Computed values

Within r²SCAN, Mo2CuAl in I4/mmm, tetragonal (on the lattice of V2CuAl) is found to have a mean NN distance of 2.508 Å and an average distance from the Mo site to its 12 nearest neighbors of 2.654 Å. VZrS3Te in P3m1 was studied in BLYP+SOC, where its net spin moment equals 0.19 μ_B/atom. Within GGA-PBEsol, BaSrSn2Se4 in P2/m is found to have a lowest zone-center optical phonon frequency (negative if imaginary) of 23.11 1/cm. SrO in P63/mmc, hexagonal (started as wurtzite) was studied in PET-OMAD-S (machine-learned potential) (remark: without LO-TO splitting), where its ω_max(Γ) equals 315 1/cm. Measurements on SrO (Fm-3m) find a highest zone-centre phonon of 224.2 cm⁻¹ (TO mode).